DFT results

Ca2Al2In (space group Immm) / PET-MAD-S 1.6 (machine-learned potential) / cell volume per atom 26.0 Å³ per atom
V2 Zn1 Zr3 (space group P4/mmm, No. 123) / HSE06 (remark: not the ground state; doubtful: it relaxed to a cell whose proportions differ from the given one's by over 8%) / cell volume per atom 18.6 Å³ per atom
Cs1 In1 O4 Rb1 Tl1 (space group P2/m, No. 10) / MACE-MPA-0 (machine-learned potential) / cell volume per atom 17.6 Å³ per atom
Ir3 Nb1 (space group Pm3̄m, No. 221), at 2 GPa / r²SCAN / cell volume per atom 14.7 Å³ per atom; vs experiment: Ir3 Nb1 (Pm-3m) at ambient pressure: volume 14.75 Å³/atom (diffraction)
Ca1 N1 Rh1 (space group P4/mmm, No. 123) / HSE06 / cell volume per atom 16.2 Å³ per atom
Pt3Pd3Ag3In2Ga (space group Cmm2) / BEEF-vdW / cell volume per atom 17.2 Å³ per atom
B1 Ga1 Li2 Se4 (space group I4̄, No. 82) / MACE-MPA-0 (machine-learned potential) / cell volume per atom 21.3 Å³ per atom
Cl3 Hg1 I1 Li2 (space group P1, No. 1) / PET-OMat-S (machine-learned potential) / cell volume per atom 29.3 Å³ per atom
Na2 S1 Sn1 Te3 Zn1 (space group Cm, No. 8) / r²SCAN / cell volume per atom 32.8 Å³ per atom
Cl1 S1 Tl3 (space group C2/m, No. 12) / r2SCAN+rVV10 / cell volume per atom 29.8 Å³ per atom
Ba1 O8 Sr1 W2 (space group I4̄, No. 82) / r2SCAN+rVV10 / cell volume per atom 15.5 Å³ per atom
delafossite CuInO₂, +1.5% uniaxial strain along [11-20] / AM05 / cell volume per atom 13.8 Å³ per atom; vs experiment: unstrained CuInO2 (R-3m): volume 13.60 Å³/atom (diffraction)